Simulation summary

Crystal, Space group, Method, Remark, Bulk modulus [GPa], measured
B3AlPSb3, R3m, PBEsol, -, 88, -
Ba2Ca2InGa3Al4, I4mm, r²SCAN, -, 34, -
ordered Ta0.5Nb0.5Ni, P4/mmm, PBEsol, -, 217, -
V3C2Si, P63/mmc, PET-MAD-S 1.6 (machine-learned potential), -, 213, -
cadmium(II) telluride, Cmc21, r²SCAN, -, 40, "CdTe (zincblende, F-43m): bulk modulus = 42 GPa (powder, high-pressure XRD)"
Ag3In3TeSe5, Cm, PET-OMAD-S (machine-learned potential), -, 62, -
Pb3ZnSeTe3, Amm2, PBEsol, -, 33, -
CaSnSSe, Pmm2, PET-OMAD-S (machine-learned potential), -, 44, -
NiPt5Fe2, I4/mmm, PET-OMat-S (machine-learned potential), -, 157, -
Ti3Pd2Zn, P4mm, PBEsol, -, 150, -
Ga2AlNSb2, Imm2, PBEsol, -, 73, -
AgRhS2, R3m, SOGGA, -, 112, -
Sr4Sb2O, I4mm, SevenNet-0+D3(BJ) (machine-learned potential), doubtful, 45, -
SnSiSe4, I-4, PET-OMat-S (machine-learned potential), -, 12, -
NbRu5, P-62m, PET-OMAD-S (machine-learned potential), -, 285, -
NbNi3, Pm-3n, HSE06, doubtful: the cell is unstable against strain in DFT, 223, -
CuAlSn2O6, R3, MACE-MPA-0 (machine-learned potential), -, 166, -
ZnAgCl3, P-31m, PBEsol, -, 27, -
lutetium orthotantalate, Cmc21, PBEsol, -, 107, -
LiHg2TlSe4, I-42m, PET-MAD-S 1.6 (machine-learned potential), -, 37, -
HfZr3N4, Pmmm, PBEsol, -, 273, -
CuNi3In4, Im-3m, PBEsol, -, 130, -
La2Ag4ZnIn3, Amm2, r²SCAN, -, 72, -
tribarium diantimonide, P-3m1, PBEsol, -, 29, -